According to r2SCAN+rVV10, LaP12Ru4 (Im-3, No. 204) has a formation energy per atom of -0.79 eV/atom. At the vdW-DF-cx level, CsCl-type PtSc shows a formation energy per atom of -1.24 eV/atom. When it is measured, the formation enthalpy is -209.6 kJ/mol.